Calculated properties

CaLi4As2 in R-3m by r²SCAN+rVV10 → density 2.91 g/cm³, cohesive energy 3.11 eV/atom
Mn2Sr2SbAs3 in Pmn2_1 by r²SCAN+rVV10 → formation energy -0.9 eV per atom
double perovskite MoNiSr2O6 in I4/m by DFT-PBE → formation energy -2.2 eV per atom; vs experiment: formation enthalpy = -2418 kJ/mol (powder, 298.15 K, drop solution calorimetry)
Th3P4 in I-43d by DFT-r2SCAN → volume 23 Å³ per atom; vs experiment: volume = 22.72 Å³/atom (diffraction)
half-Heusler SnPtZr by DFT-HSE06 → calculated band gap 1.3 eV
AuRb3O3 in C2/m by DFT-PBE → formation energy -1.0 eV per atom
KTl2HgI5 in Cmc21 by r²SCAN+rVV10 → magnetic moment 0.0 μB per atom
Mg2TeSe in I-42d by DFT-PBE → volume 30 Å³ per atom